Computed values

Sn3SSe5 in R3 by rVV10 => unit-cell edge length a 6.758 Å, unit-cell parameter c 18.06 Å, mass density 5.460 g/cc, nearest-neighbor distance averaged over all atoms 2.720 Å, average nearest-neighbor distance around Se (CN = 3) 2.778 Å
Ti3V3C4Si2 in P3m1 by PET-OMAD-S (machine-learned potential) => G_VRH 137.7 GPa, Young's modulus E in the Hill approximation 336.1 GPa, C11 348.6 GPa, C12 109.9 GPa, C13 133.7 GPa, C33 354.3 GPa
TiMnIrNi in Pmmm by DFT (PBEsol) (remark: not the ground state; doubtful: it relaxed to a cell whose proportions differ from the given one's by over 8%; without LO-TO splitting) => highest optical phonon frequency at Γ 288 cm^-1
InAl2Te3 in C2/m by r²SCAN+D3(BJ) => mean atomic volume 33.0 A^3/atom
KSnFI2 in P21/m, -3% isotropic strain within the (001) plane by rVV10 => theoretical smallest valence-to-conduction band gap at the same k-point 2.520 eV
MAX-phase V2CGe by rSCAN => formation energy from the elements -0.57 eV atom⁻¹
HgCd2S2Se in I-4m2 by r2SCAN meta-GGA => electron effective mass m* 0.08 m_0
alpha-oxygen (O), P = 6 GPa by rVV10 => minimum optical phonon frequency ω_min at the Γ point (imaginary modes negative) 58.92 cm^-1
LiGaSe2 in I-42d by r2SCAN meta-GGA => mass density 4.173 g/cc, nearest-neighbor distance averaged over all atoms 2.447 Å, unit-cell edge length a 5.872 Å, unit-cell parameter c 10.83 Å, average nearest-neighbor distance around Se (CN = 4) 2.480 Å; vs experiment: a = 5.861, c = 10.728 Å (powder X-ray diffraction); LiGaSe2 (Pna21): density 4.24 g/cm³ (single crystal, calculated from X-ray cell)
Al5P2As3 in I-4m2, -1% isotropic strain within the (110) plane by r2SCAN meta-GGA (remark: without LO-TO splitting) => highest optical phonon frequency at Γ 454 cm^-1
SnGe3C6 in I-4m2 by r2SCAN meta-GGA => average DOS within approximately ±0.2 eV of the Fermi level 0.059 states/eV per atom
Hf3Ni2IrCu3Al3 in Imm2 by DFT (PBEsol) => B_0 169 GPa